Calculated properties

At the DFT-PBEsol level, Pd3LaB (Pm-3m, cubic) (at p = 4 GPa) shows an atomic volume of 16 Å^3/atom. Experimentally, Pd3LaB (Pm-3m) at ambient pressure has a volume of 15.13 Å³/atom (diffraction).
According to DFT-r2SCAN, VSi (Fm-3m, cubic) has an atomic volume of 14 Å^3/atom.
According to PBE+rVV10L, PbHgBaSe3 (P-6, hexagonal) (at p = 4 GPa) has an atomic volume of 30 Å^3/atom.
At the DFT-PBE level, wurtzite zinc selenide (-1.5% biaxial strain parallel to (0001)) shows an atomic volume of 23 Å^3/atom. When unstrained ZnSe (P63mc) is measured, the volume is 22.39 Å³/atom (diffraction).
At the MACE-MPA-0 (machine-learned potential) level, ZrSi3O8 (Immm, orthorhombic) shows an atomic volume of 9 Å^3/atom.
At the PET-OMat-S (machine-learned potential) level, manganese nickel nitride (P4/mmm, tetragonal) (under uniaxial strain of +0.5% in the [110] direction) shows an atomic volume of 11 Å^3/atom. In experiments on unstrained Mn3NiN (Pm-3m), the volume is 11.74 Å³/atom (diffraction).
According to PET-OMAD-S (machine-learned potential), YAlN2 (P3m1) has an atomic volume of 14 Å^3/atom.
At the DFT-PBE level, niobium shows an atomic volume of 18 Å^3/atom. As measured, it has a volume of 17.98 Å³/atom (diffraction).